Simulation summary

formula	space group	method	result	measured
HoAu2	I4/mmm	PBE	lattice constant a 3.731 Å; lattice constant c 9.031 Å	a = 3.677, c = 8.94 Å (diffraction)
K<sub>2</sub>Sn<sub>2</sub>S<sub>5</sub>	C2/c	revPBE	lattice constant a 11.355 Å; lattice constant b 8.292 Å; lattice constant c 11.864 Å; cell angle β 108.18 degrees	-
Na<sub>2</sub>Ti<sub>2</sub>Sb<sub>2</sub>O	I4/mmm	vdW-DF3-opt2	lattice constant a 4.110 Å; lattice constant c 16.635 Å	a = 4.144, c = 16.561 Å
beta-lithium aluminide	Fd-3m	revPBE	lattice constant a 6.407 Å	a = 6.37 Å (δ, cubic)